First-principles data

Task: estimate the r²SCAN result for Li2PbO2 (I4/mmm, tetragonal).
Answer: volume per atom 11 Å^3/atom

Q: What does r²SCAN give for LiRh2Si2 (P4/mbm, tetragonal)?
A: The volume per atom is 13 Å^3/atom.

Task: estimate the r²SCAN+rVV10 result for NH4Mo3S6·NH3 (P-1, triclinic).
Answer: volume per atom 14 Å^3/atom

Q: What does r²SCAN give for Mg2Zr2N (P-3m1, trigonal)?
A: The volume per atom is 19 Å^3/atom.

Task: estimate the r²SCAN result for Sc3HfN (R-3m, rhombohedral).
Answer: volume per atom 19 Å^3/atom

Measurements on ScPt3 (Pm-3m) find a volume of 15.50 Å³/atom (diffraction).
Q: What does r²SCAN give for Cu3Au-type ScPt3?
A: The volume per atom is 16 Å^3/atom.

Task: estimate the r²SCAN result for Ti2NbTc2 (R-3m, rhombohedral).
Answer: volume per atom 16 Å^3/atom

Task: estimate the HSEsol result for CsZn2AlTe4 (Ima2).
Answer: volume per atom 38 Å^3/atom

Measurements on KMgBO3 (P213) find a volume of 13.30 Å³/atom (295 K, diffraction).
Task: estimate the HSEsol result for KMgBO3 (P213).
Answer: volume per atom 13 Å^3/atom

Task: estimate the r²SCAN result for Sc6MgN2 (P-3m1, trigonal).
Answer: volume per atom 19 Å^3/atom

Q: What does r²SCAN give for Rb5Mn2O8(O2)2 (C2/m, monoclinic)?
A: The volume per atom is 18 Å^3/atom.

Task: estimate the r²SCAN result for Zn4P6N12S (I-43m, cubic).
Answer: volume per atom 12 Å^3/atom

Task: estimate the r²SCAN+rVV10 result for CsRb3MgBr6 (R-3c, rhombohedral).
Answer: volume per atom 36 Å^3/atom

Q: What does r²SCAN give for Sc5Hf2Cd2B12 (P-3m1, trigonal)?
A: The volume per atom is 12 Å^3/atom.

Q: What does r²SCAN+D4 give for GeMoSi2Te3O2F16 (C2, monoclinic)?
A: The volume per atom is 15 Å^3/atom.

Q: What does r²SCAN+rVV10 give for Li2Mn2O7 (C2/c, monoclinic)?
A: The volume per atom is 12 Å^3/atom.

Q: What does r²SCAN+rVV10 give for NaTl2SbTe3 (P2_13, cubic)?
A: The volume per atom is 34 Å^3/atom.

Q: What does r²SCAN give for CsScTe2 (C2/c, monoclinic)?
A: The volume per atom is 45 Å^3/atom.

Q: What does r²SCANh give for NiGa16TiSn6O40 (P1)?
A: The volume per atom is 12 Å^3/atom.

Q: What does r²SCAN+rVV10 give for KTeO3F (P21/c)?
A: The volume per atom is 17 Å^3/atom.

Q: What does r²SCAN+U give for V5W3O20 (P1, triclinic)?
A: The volume per atom is 13 Å^3/atom.

Q: What does r²SCAN+rVV10 give for HgCd3Te4 (Amm2)?
A: The volume per atom is 36 Å^3/atom.

Q: What does r²SCAN+U+rVV10 give for CuGa2(SeO3)4 (P2_1/c, monoclinic)?
A: The volume per atom is 13 Å^3/atom.

Task: estimate the r²SCAN result for Cu3Sb (P4/nmm, tetragonal).
Answer: volume per atom 17 Å^3/atom